Calculated properties

1. trigonal YVSe4 (P3m1, trigonal): PBE+D3(BJ) (remark: doubtful) DOS near EF (about ±0.2 eV) 0.916 states/eV per atom
2. LuCoC2 (Amm2): PBE DOS near EF (about ±0.2 eV) 0.397 states/eV per atom, mean magnitude of the group velocity on the Fermi surface 2.481 10⁵ m/s, isotropically averaged Drude plasma energy 2.630 eV, directionally averaged resistivity–mean free path product 20.02 10⁻¹⁶ Ω m²
3. hexagonal MnNi3 (P-6m2, hexagonal): LDA DOS near EF (about ±0.2 eV) 1.656 states/eV per atom, mean magnitude of the group velocity on the Fermi surface 2.237 10⁵ m/s, spin polarization P close to the Fermi level -19.16 %, maximum local spin moment 0.381 μ_B; vs measured: MnNi3 (Pm-3m): ordered moment = 3.5 μB (for Mn, neutron diffraction)
4. Al3NPSb (Cm), +0.5% uniaxial strain along [100]: r2SCAN DOS near EF (about ±0.2 eV) 0.134 states/eV per atom, elastic strain energy 0.245 meV/atom, uniaxial stress (tension positive) 0.810 GPa